Computed values

With GGA-PBEsol, we obtain for WRe (Cmmm) (+1% biaxial strain in the (100) plane) a longest W–neighbour distance in the first coordination sphere of 2.718 Å and a strain along the (100) plane normal of -1.115 %.
With HSEsol, we obtain for an ultrathin sheet of gallium monoselenide (GaSe) an electron affinity of 3.43 eV.
Calculations on KSrCO₃F (P6̄m2) with GGA-PBE yield an average electron effective mass of 0.61 m0.
Calculations on GaAl3P2As2 (Pm) with GGA-PBEsol (remark: doubtful) yield a one-third of the trace of the high-frequency dielectric tensor of 9.633 and a zero-frequency electronic refractive index (directional average) of 3.104.
Calculations on AgNi3InBi (P-6m2) with GGA-PBE yield a cell volume per atom of 16.5 Å³/atom.
Calculations on HfZrBr8 (P2) with PBE+D3(BJ) (remark: without LO-TO splitting) yield a highest-frequency Γ mode without LO–TO splitting of 277 cm⁻¹.
Calculations on ordered SnS₁.₂₅Se₀.₂₅Te₀.₅ (Cm) (+3% biaxial strain in the (010) plane) with GGA-PBE yield a calculated bandgap energy of 0.00 eV.
Calculations on Rb₂NiTe₂ (Immm) (+1% uniaxial strain along [010]) with GGA-PBE yield a cell volume per atom of 35.1 Å³/atom.
With PBE+D3(BJ), we obtain for ordered SbAsSe₁.₅Te₁.₅ (Pm) (+1.2% uniaxial strain along [100]) a cell volume per atom of 27.6 Å³/atom.
Calculations on Mg₂H₂SiO₅ (Imm2) with MACE-MPA-0 (machine-learned potential) yield a polycrystalline shear modulus in the Voigt-Reuss-Hill approximation of 26.66 GPa, a Young's modulus (Voigt–Reuss–Hill average) of 70.84 GPa, a Poisson's ratio (Voigt–Reuss–Hill average) of 0.329, an aggregate compressional wave velocity VP of 6.907 km/s, a shear sound speed (polycrystalline) of 3.490 km/s and a θD from elastic constants of 508.2 K.
Calculations on Pd2NiZn (Pmm2) with SevenNet-0 (machine-learned potential) yield a cell volume per atom of 14.0 Å³/atom.
Calculations on Ni₆TlAlN₂ (P4/mmm) with r2SCAN meta-GGA yield a density of states within about 0.2 eV of the Fermi energy of 0.458 states/eV per atom.
Calculations on HfTaVC₂ (R3m) with GGA-PBEsol yield a cell volume per atom of 12.2 Å³/atom.
With DFT-LDA, we obtain for WReS₂Se₂ (Pm) a cell volume per atom of 18.0 Å³/atom.
With MACE-MPA-0 (machine-learned potential), we obtain for TiMoAl₄ (P2/c) a wavenumber of the lowest-lying optical phonon at the Brillouin zone centre (negative if imaginary) of 114.4 cm⁻¹.
With GGA-PBEsol, we obtain for ErRePt4 (F-43m) a formation energy of -0.13 eV atom⁻¹.
With r2SCAN meta-GGA, we obtain for ordered Mg₀.₄Zn₀.₆O (Cm) (-1.5% biaxial strain in the (001) plane) a lattice parameter a of 10.51 Å, a cell parameter along the b axis of 3.184 Å, a c-axis length of 7.917 Å, a crystal density of 4.608 g/cm^3, an average nearest-neighbor distance of 1.959 Å and a d_min(Mg–first shell) of 1.950 Å.
Calculations on TaNb₂Ru₉ (P4/mmm) with GGA-PBE yield a density of states within about 0.4 eV of the Fermi energy of 1.124 states/eV per atom.
With GGA-PBE, we obtain for LaYTa₂O₈ (C2) (-0.75% biaxial strain in the (001) plane) a longest O–neighbour distance in the first coordination sphere of 1.961 Å and a strain along the (001) plane normal of 0.685 %.
With Stillinger-Weber (force field), we obtain for ordered Cd₀.₅Hg₀.₅S₀.₅Te₀.₅ (R3m) (at 1.5 GPa) a wavenumber of the lowest-lying optical phonon at the Brillouin zone centre (negative if imaginary) of 56.16 cm⁻¹.
Calculations on zirconium(III) nitride (ZrN) (P6₃/mmc) (+0.5% uniaxial strain along [0001]) with rev-vdW-DF2 (remark: doubtful) yield an average electron speed at the Fermi level of 4.666 10⁵ m/s.
With GGA-PBEsol, we obtain for vanadium metal (V) (Im3̄m) a density of states within about 0.2 eV of the Fermi energy of 1.716 states/eV per atom, an average electron speed at the Fermi level of 4.082 10⁵ m/s, a stiffness matrix element C11 of 295.1 GPa, a stiffness matrix element C12 of 151.3 GPa and a Tm of 2214 K. When it is measured, the C11 is 228 GPa (single crystal), the C12 is 118.7 GPa (single crystal, 298 K, adiabatic) and the melting point is 1890 °C (rounded to nearest 10 C).
With GGA-PBE, we obtain for ordered Al₀.₅In₀.₅ (P4/mmm) (+1.5% uniaxial strain along [001]) a density of states within about 0.2 eV of the Fermi energy of 0.447 states/eV per atom, an average electron speed at the Fermi level of 13.99 10⁵ m/s, an energy difference ΔE with respect to the unstrained lattice of 1.507 meV atom⁻¹ and a uniaxial stress (tension positive) of 0.744 GPa.
Calculations on CsMn₂P₂ (I4/mmm) (spins alternating (100) planes) with GGA-PBEsol yield a cell volume per atom of 20.9 Å³/atom. In experiments on CsMn2P2 (I4/mmm), the volume is 23.87 Å³/atom (diffraction).
With DFT-LDA, we obtain for ordered W₀.₅Mo₀.₅Te₂ (P6̄m2) (remark: doubtful) a harmonic mean of the directional hole effective masses of 1.454 m0.
With HSE06@PBE, we obtain for NaBeAs (P6₃/mmc) a calculated bandgap energy of 2.01 eV.
With PET-OMat-S+D3(BJ) (machine-learned potential), we obtain for ordered Ge₂Sn₀.₅Si₀.₅N₄ (R3m) (+1% biaxial strain in the (0001) plane, other dimensions held) an energy difference ΔE with respect to the unstrained lattice of 3.629 meV atom⁻¹ and a mean in-plane stress σ∥ (positive = tensile) of 5.534 GPa.
Calculations on an ultrathin sheet of HfMoN₂Cl₂ with GGA-PBE yield a density of states within about 0.2 eV of the Fermi energy of 0.342 states/eV per atom.
Calculations on thorium monosilicide (ThSi) (P6₃/mmc) (started as NiAs type) with r2SCAN meta-GGA yield a cell volume per atom of 28.5 Å³/atom. In the lab, ThSi (Pnma) shows a volume of 24.08 Å³/atom (diffraction).
With GGA-PBE, we obtain for silver plumbite (Ag₂PbO₂) (C2/c) (+1.5% biaxial strain in the (001) plane) an average electron effective mass of 0.62 m0.
Calculations on TaVSe₅ (I4mm) with GGA-PBEsol yield a cell volume per atom of 36.2 Å³/atom.
Calculations on NaTaN₂ (R3̄m) with rSCAN (remark: doubtful: it includes the strain energy of another functional's geometry) yield a formation energy of -1.11 eV atom⁻¹.